DFT results

Compound & Symmetry & System & Method & Remark & Result & experiment \\
\hline
Al$_2$NiSr & Cmcm, orthorhombic & - & PET-OMat-S (machine-learned potential) & - & formation energy from the elements -0.42 eV/atom & - \\
double perovskite BYNO & - & - & HSE06@PBE & - & calculated smallest direct gap 4.880 eV & band gap = 3.8 eV (powder, diffuse reflectance) \\
TaRuPt2 & P4/mmm & Mo substituting for Ta, 1 in 8 & r2SCAN meta-GGA & - & electronic DOS in a window of about ±0.4 eV centered on the Fermi energy 0.558 states/eV per atom & - \\
Si6C & I-4m2 & - & TASK & - & electronic DOS in a window of about ±0.4 eV centered on the Fermi energy 0.019 states/eV per atom & - \\
ZnPbSeTe & P3m1, trigonal & ultrathin sheet, 3 layers & HSEsol & doubtful & E$_{vac}$ − E$_{CBM}$ 4.54 eV & - \\
Cu2CrS4 & - & sheet & r2SCAN-L & - & ionization potential 5.48 eV & - \\
CrNaF$_6$ (001) surface & Fm-3m, cubic & 4.1 Å film & DFT (PBEsol) & doubtful: the gap is so narrow that the bands may be crossed or inverted & calculated E$_{gap}$ 0.04 eV & - \\
GaIrRuCr & F-43m, cubic & - & r2SCAN meta-GGA & not the ground state; without LO-TO splitting & highest-frequency Γ mode without LO–TO splitting 253 cm⁻¹ & - \\